Calculated properties

At the DFT (r2SCAN) level, orthorhombic Al4CuGd (Cmcm, #63) shows a volume of 18 Å³/atom.
At the DD-r²SCANH level, tetragonal F4K2Mg (I4/mmm, #139) shows an excess of the least direct gap over the band gap by DD-r2SCANH of 0.15 eV.
At the DFT-PBEsol level, a (10-12)-oriented NiAs-type ScTe surface (P6_3/mmc, #194) shows a surface energy of 0.8 J/m2.
According to DFT (r2SCAN), TiGa2 (I41/amd) has a bulk modulus of 117 GPa.
At the a learned potential, harmonic, on a structure that the potential relaxed and DFT didn't level, α-MnMoO4 shows a lowest optical phonon at Γ (negative if imaginary) by a learned potential of 20 cm⁻¹, a highest phonon at Γ without the LO shift by a learned potential of 962 cm⁻¹, a lowest phonon among the waves that double the cell (negative if imaginary) by a learned potential of -35 cm⁻¹, a most imaginary phonon (negative, or 0 if there is none) by a learned potential of -35 cm⁻¹ and a top of the phonon spectrum by a learned potential of 993 cm⁻¹. When it is measured, the highest zone-centre phonon is 944 cm⁻¹ (powder, Raman spectroscopy).
According to the study of adsorption in HSE06 (starting from r²SCAN's structures), a (001)-oriented triclinic Ag19Cu21 surface (P1, #1) (remark: on one of two sides that nearly tie) has an adsorption energy of S by HSE06 of -0.965 eV.
At the r²SCAN+U level, GdCrO4 (I41/amd) shows a shear modulus of 46 GPa and a Young's modulus of 124 GPa.
At the RPBE level, a (0001)-oriented hexagonal Ir3Tc surface (P6_3/mmc, #194) (remark: on (0001), next to Ir and Tc) shows an energy of O2's fragments side by side in RPBE of -3.68 eV.
At the G₀W₀@HSE06 level, CuHg2BSe4 (I-4) (start: HSE06) shows a least direct gap by G0W0 from HSE06 of 0.66 eV and an excess of the least direct gap over the band gap by G0W0 from HSE06 of 0.00 eV.
According to hybrid DFT (HSE06), triclinic Cu4O32TeW7Y4 (P1, #1) has a computed band gap of 2.2 eV.
According to r²SCAN+U, monoclinic BaO8Ru2 (C2/m, #12) has a density of 4.30 g/cm³ and an energy above competing phases of 181 meV/atom.
According to HSE06 (on a learned potential's structures, which DFT didn't relax again where its forces were small, with any size correction from that potential's own relaxations, and in HSE06's lattice), monoclinic BaO8V3 (P2_1/m, #11) has a migration barrier for interstitial Cu along the easiest path, by HSE06 of 0.75 eV.
At the DFT (r2SCAN) level, the (151) surface of Nd3Ni2Sn7 (Cmmm) shows an adsorption energy of O by r2SCAN of -1.01 eV.
According to r²SCAN+rVV10, Cd2AuGaSe4 (I-42m) has a density of 6.40 g/cm³, an energy above competing phases of 70 meV/atom and a cohesive energy of 3.07 eV/atom.
At the hybrid DFT (HSE06) level, trigonal O3Rb2Te (P-3, #147) shows a computed band gap of 4.8 eV.
At the hybrid DFT (HSE06) level, pyrochlore Cd2O7Sb2 shows a computed least direct gap of 2.38 eV.